Computed values

Formula, Space group, experiment, Functional, Remark, Volume [Å³/atom]
calcite-type CoCO3, -, volume 9.39 Å³/atom (diffraction), revPBE+D3, D3 may have made this false, 9.4
La5Ge3, P63/mcm, -, BLYP, -, 32.4
PrRu4P12, Im-3, -, r2SCAN0, -, 15.2
I4 S1 Tl6, P4/mnc, "volume 36.69 Å³/atom (293 K, diffraction)", revPBE+D3, -, 37.0